First-principles data

* ReB4 (rhenium boride) (space group #194): BEEF-vdW, Reuss's bound, as under hydrostatic pressure K_0 298 GPa
* CsMnBr3 (cesium manganese bromide) (space group #194): r²SCAN K_0 15 GPa
* aragonite-type SrCO3: revPBE, Reuss's bound, as under hydrostatic pressure K_0 48 GPa [lab value: bulk modulus 64 GPa (Brillouin scattering)]
* orthorhombic Cr3C2: GGA-PBE K_0 322 GPa [lab value: bulk modulus 319 GPa (polycrystal, ultrasonic interferometry)]
* CdI2-type CoBr2: HSE06+D3 (remark: D3 may have made this false; near a switch in D3) K_0 28 GPa [lab value: bulk modulus 24.9 GPa]
* NaNO2 (space group Imm2): HSE06, Reuss's bound, as under hydrostatic pressure K_0 25 GPa [lab value: bulk modulus 21.9 GPa (single crystal, X-ray diffraction in a diamond anvil cell)]
* RhAs3 (rhodium arsenide) (space group #204): HSE K_0 135 GPa [lab value: bulk modulus 130 GPa (skutterudite)]
* mullite-type PbAlO(BO3): vdW-DF3-opt2 K_0 86 GPa
* EuF2 (europium fluoride) (space group #225): RPBE K_0 55 GPa [lab value: bulk modulus 64.4 GPa (fluorite, single crystal, 300 K, adiabatic, from single-crystal constants, ultrasonic pulse)]
* BaV6O11 (barium vanadium oxide) (space group #194): PBE+D3 K_0 185 GPa
* B1 MgS: LAK K_0 81 GPa [lab value: bulk modulus 78.9 GPa (powder, high-pressure equation of state)]
* pyrochlore Y2Ti2O7 (space group #227): HSE06+D3 K_0 216 GPa [lab value: bulk modulus 170.7 GPa (single crystal, resonant ultrasound spectroscopy)]
* HfNiSn half-Heusler: r²SCAN+rVV10 K_0 142 GPa
* Ta4AlC3 MAX phase: PBE0 K_0 257 GPa [lab value: bulk modulus 261 GPa (high-pressure X-ray diffraction)]
* cubic perovskite TlMnCl3 (space group #221): rev-vdW-DF2 K_0 38 GPa
* kagome metal CsTi3Bi5: AM05 K_0 23 GPa
* hcp Re (space group #194): HSE K_0 406 GPa [lab value: bulk modulus 369 GPa (hcp, dilatometric compression)]
* Fe3Si (iron silicide) (space group #225): MS2 K_0 232 GPa
* tetragonal spinel Mn3O4: r²SCAN+U K_0 142 GPa [lab value: bulk modulus 137 GPa (hausmannite, powder, isothermal, K' assumed 4, diamond anvil cell XRD)]
* Re2P (rhenium phosphide) (space group #62): revPBE+D3 K_0 333 GPa [lab value: bulk modulus 304 GPa (powder)]
* Cs2W3O9(TeO3) (space group #173): HSE06, Reuss's bound, as under hydrostatic pressure K_0 39 GPa
* PbFeO(BO3) (space group #62): revPBE+D3 (remark: D3 may have made this false) K_0 69 GPa
* TbN (terbium nitride) (space group #225): HSEsol K_0 181 GPa [lab value: bulk modulus 176 GPa (high-pressure X-ray powder diffraction to 43 GPa)]
* Ni3Si (nickel silicide) (space group #221): r²SCAN K_0 244 GPa